DFT results

compound; space group; case; functional; remark; maximum site-projected spin moment [μ_B]; experiment
CdCl2-type NiCl2; -; -; PBE; -; 1.475; ordered moment 2.11 μB (for Ni)
In2MnO4; I41/amd, tetragonal; -; r2SCAN+rVV10; -; 4.080; -
CaGe; -; (001)-cut slab, about 8 Å thick, with gadolinium in place of the outermost calcium; PBEsol+U; -; 6.977; -
IrCo2Ni; P3m1; Fe substituting for Ni (next to 6 Co and 6 Ni), 25% Fe; PBEsol; -; 2.396; -
NiBr2; -; freestanding sheet; PBEsol; -; 1.366; -
H4MnO2BrCl; Cm, monoclinic; -; HSEsol; not the ground state; 4.582; -
M-NbGdO4; -; -; PBE; -; 6.779; -
RhCu; P-6m2; (11-20) surface, 4.0 Å film; PBEsol; doubtful; 0.000; -
Ta2TiNiO8; Imm2, orthorhombic; -; PBE; -; 1.548; -
MnS; R-3m; -; PBEsol; -; 3.938; MnS (α, Fm-3m): ordered moment 5 μB (for Mn, low temperature, neutron diffraction)
CrBr3; R-3; sheet, 3 layers; PBE; -; 2.761; -
RbAuSe; Cmcm; neutral Au-on-Se antisite, under +1.6% of biaxial strain in the (100) plane, 24-atom cell; PBE+D3(BJ); -; 0.369; -
Pd; -; (10-10)-cut slab, about 14 Å thick, with rhodium in place of the outermost palladium; r2SCAN; doubtful; 0.000; -
HfS2; -; neutral sulfur vacancy in a sheet, 36-site supercell; PBEsol; -; 0.001; -
CoLiF4(010); P21/c, monoclinic; 9.6 Å thick film; PBE; not the ground state; 3.099; -
NiPtCo; P4/nmm, tetragonal; -; PBEsol; -; 1.748; -